Computed values

At the GW (G₀W₀@LDA) level, 2H-stannic sulfide (P-3m1) shows a calculated band gap of 2.11 eV. Experimentally, it has a band gap of 2.1 eV (berndtite).
At the GGA-PBE level, CrFeCuGa (P4mm) (at 12 GPa) shows a relative volume change of -8.373 %.
According to Tersoff (force field), Ge2Si (Pmn21) (-1.5% uniaxial strain along [001]) has an energy relative to the unstrained structure of 1.700 meV per atom and a uniaxial stress σ (positive in tension) of -1.658 GPa.
At the GGA-PBEsol level, ZrSi4C5 (P3m1) shows a D_calc of 3.835 g/cm³, a mean nearest-neighbour distance of 1.919 Å, a lattice constant a of 3.154 Å, a lattice parameter c of 13.25 Å and an average distance from the Zr site to its 4 nearest neighbors of 2.123 Å.
At the HSE06@PBE level, ordered InGa0.5Al0.5O3 (Cm) (+0.75% uniaxial strain along [010]) shows a calculated minimum vertical band gap of 3.622 eV.
At the GGA-PBE level, SnNiC (F-43m) shows an E_f of 1.23 eV/atom.
According to GGA-PBEsol, ordered Zr0.5Ti0.5N (P-6m2) (+0.75% biaxial strain in the (0001) plane) has a density of states within about 0.2 eV of the Fermi energy of 0.268 states/eV per atom, an energy relative to the unstrained structure of 2.018 meV per atom and a mean in-plane normal stress in the tension-positive convention of 4.535 GPa.
According to LDA (VWN), PtMoTe4 (P2/m) has a density of states within about 0.2 eV of the Fermi energy of 0.676 states/eV per atom.
According to LDA, ZnScInO4 (R3m) has a low-frequency dielectric constant of 13.1.
At the GGA-PBE level, hexagonal-diamond germanium (+0.8% uniaxial strain along [11-20]) (remark: without LO-TO splitting) shows a maximum zone-center phonon frequency (no LO-TO splitting) of 271 1/cm. As measured, unstrained Ge (4-layer polytype, P63/mmc) has a highest zone-centre phonon of 299 cm⁻¹ (powder, Raman).
According to PET-OMat-S (machine-learned potential), ordered Zr0.5Ti0.5Si2 (F222) has an average volume per atom of 15.5 Å³ per atom.
At the PBE+D3(BJ) level, VAlO2Se2 (P-6m2) (at 4 GPa) shows a lattice constant a of 2.743 Å, a lattice parameter c of 12.69 Å, a D_calc of 5.383 g/cm³, a mean nearest-neighbour distance of 2.347 Å, a shortest Al–neighbor distance in the first coordination shell of 2.743 Å and a longest center-to-vertex distance in the Al coordination polyhedron of 2.997 Å.
At the GGA-PBEsol level, Re2MoO9 (P4/mmm) shows a lattice constant a of 3.772 Å, a lattice parameter c of 11.33 Å, a D_calc of 6.307 g/cm³, a mean nearest-neighbour distance of 1.877 Å, a shortest Mo–neighbor distance in the first coordination shell of 1.886 Å and a longest center-to-vertex distance in the Mo coordination polyhedron of 1.917 Å.
At the HSE06@PBE level, ordered Mg0.5Zn0.5Al2O4 (F-43m) (at 10 GPa) shows a calculated minimum vertical band gap of 6.598 eV.
According to HSE06@PBE, CsMgBr3 (P63/mmc) has a calculated minimum vertical band gap of 5.191 eV.
At the PET-OMat-S (machine-learned potential) level, Al5GaInAs7 (Cm) shows an incompressibility of 63 GPa.